Computed values

PBE predicts that nickel zinc silicide (Ni2Zn3Si) [Fd-3m] (pressure: 3 GPa) has a volume of 12.6 Å^3/atom. PBEsol gives bcc molybdenum (pressure: 20 GPa) a volume of 14.4 Å^3/atom. Measurements on Mo (Im-3m) at ambient pressure find a volume of 15.57 Å³/atom (diffraction). PET-OMat-S (machine-learned potential) predicts that Ag2BiS3 [P21/c] has a volume of 25.0 Å^3/atom. MACE-MPA-0+D3(BJ) (machine-learned potential) predicts that HgZn3S2Se2 [Amm2] (+2% (010) biaxial strain) has a volume of 23.2 Å^3/atom. PBEsol predicts that ordered W3Ga0.5Al0.5 [Pm-3] has a volume of 15.2 Å^3/atom. PBEsol predicts that scandium indium gallium oxide (Sc2In3Ga3O12) [R3] has a volume of 11.3 Å^3/atom. LDA gives cadmium lead selenide (Cd5PbSe6) [P-3m1] a volume of 22.7 Å^3/atom. SevenNet-0 (machine-learned potential) gives B2 NiMn [Pm-3m] a volume of 12.4 Å^3/atom. In experiments on NiMn (Pm-3m), the volume is 13.23 Å³/atom (diffraction). PBEsol predicts that Zn7S4Se3 [R3m] (+0.8% (0001) biaxial strain) has a volume of 20.8 Å^3/atom. LDA gives monoclinic lanthanum tantalate (uniaxial strain ε = +1% along [010]) a volume of 13.2 Å^3/atom. In experiments on unstrained LaTaO4 (P21/c), the volume is 13.63 Å³/atom (diffraction). PBE gives GaN [P63/mmc] a volume of 10.0 Å^3/atom. Measurements on GaN (P63mc) find a volume of 11.52 Å³/atom (diffraction). GFN1-xTB (tight binding) predicts that InGa3N4 [Cm] (+1.5% biaxial strain in the (100) plane) has a volume of 14.2 Å^3/atom.